{"formula": "trirutile ZnTa2O6", "case": "-0.8% strain applied along the [110] axis", "xc": "PBE0@PBE", "theoretical smallest direct gap [eV]": 5.407, "lab value": "unstrained ZnTa2O6 (Pbcn): band gap 4.36 eV"}
{"formula": "HfWO5", "sg": "I4mm, No. 107", "xc": "DFT (PBE)", "electron effective mass [m_e]": 0.46}
{"formula": "AgInOS", "sg": "R3m, No. 160", "xc": "DFT (PBEsol)", "lowest optical phonon at the zone centre (negative if imaginary) [cm⁻¹]": 58.70}
{"formula": "ZrSiO4", "sg": "F-43m, No. 216", "case": "(110) in-plane biaxial strain of -1%", "xc": "rigid-ion Morse (force field)", "volume [Å³/atom]": 24.2, "lab value": "unstrained ZrSiO4 (I41/amd): volume 10.93 Å³/atom (diffraction)"}
{"formula": "ordered CoNiGe0.5Si1.5", "sg": "Pm, No. 6", "case": "same cell size and shape as Co2Pt2GeSi3", "xc": "DFT (r2SCAN)", "density of states within about 0.2 eV of the Fermi level [states/eV per atom]": 0.311}
{"formula": "MgGaScO4", "sg": "Imma, No. 74", "xc": "MACE-MPA-0+D3(BJ) (machine-learned potential)", "remark": "without LO-TO splitting", "highest zone-center phonon [cm-1]": 638}
{"formula": "Rb2HgF4", "sg": "I4/mmm, No. 139", "xc": "SevenNet-0+D3(BJ) (machine-learned potential)", "formation energy [eV/atom]": -2.22}
{"formula": "ordered SrZr0.5Ti0.5O3", "sg": "Fm-3m, No. 225", "case": "+2% strain applied along the [111] axis", "xc": "mBJ", "theoretical band gap [eV]": 3.39}